Calculated properties

Al2PAs (P-4m2) | AM05 | calculated largest energy gap near the Fermi level 1.168 eV | calculated energy separation between the highest filled and lowest empty states 1.168 eV
GaP, neutral point defect V_Ga, calculated in a cell of 32 atoms | PBEsol (remark: doubtful: the moment doesn't fit the electron count, so bands are partly filled on this k-mesh) | calculated largest energy gap near the Fermi level 1.192 eV | calculated energy separation between the highest filled and lowest empty states 0.000 eV [lab value: GaP (F-43m): band gap 2.25 eV (p-type)]
SnSi5C6 (Cm) | PBE0@PBE | calculated largest energy gap near the Fermi level 2.387 eV | calculated energy separation between the highest filled and lowest empty states 2.387 eV
GaBP2 (P3m1), point defect Ge_Ga, 1/9 substitution | revTPSS | calculated largest energy gap near the Fermi level 0.299 eV | calculated energy separation between the highest filled and lowest empty states 0.000 eV
chalcopyrite AgAlSe2 (I-42d), neutral Se interstitial, 32-atom cell | PBE | calculated largest energy gap near the Fermi level 0.891 eV | calculated energy separation between the highest filled and lowest empty states 0.891 eV [lab value: undoped AgAlSe2 (I-42d): band gap 2.7 eV (powder, diffuse reflectance)]
Li2TaNbO6 (R-3), Mo substituting for Ta, 1 in 4 | PBE | calculated largest energy gap near the Fermi level 2.074 eV | calculated energy separation between the highest filled and lowest empty states 0.000 eV
cubic antiperovskite Na3OBr, point defect S_Br, 14.3% S doping | PBE | calculated largest energy gap near the Fermi level 2.018 eV | calculated energy separation between the highest filled and lowest empty states 0.000 eV
Na3Ag2F5 (Immm), point defect O_F (site 1 of 3), 10% O doping | PBE0@PBE (remark: doubtful) | calculated largest energy gap near the Fermi level 1.769 eV
HfSe2 (P-3m1), point defect Br_Se, doped at 1 in 18, biaxially strained by -0.5% in the (0001) plane | PBE | calculated largest energy gap near the Fermi level 0.370 eV | calculated energy separation between the highest filled and lowest empty states 0.000 eV [lab value: undoped HfSe2 (P-3m1): band gap 1.1 eV]
GeSi2 (P-3m1), point defect Bi_Ge, +1% equibiaxial strain in (0001) ∥ cubic {111}, replacing 1 in every 8 | HSE06 | calculated largest energy gap near the Fermi level 0.559 eV | calculated energy separation between the highest filled and lowest empty states 0.000 eV
Ga4TeSeS2 (P3m1) | PBE0 | calculated largest energy gap near the Fermi level 1.844 eV | calculated energy separation between the highest filled and lowest empty states 1.844 eV
SrTiO3 (Amm2), point defect Nb_Ti, 16.7% Nb doping | PBEsol | calculated largest energy gap near the Fermi level 1.993 eV | calculated energy separation between the highest filled and lowest empty states 0.000 eV [lab value: undoped SrTiO3 (perovskite): band gap 3.2 eV (approximate value)]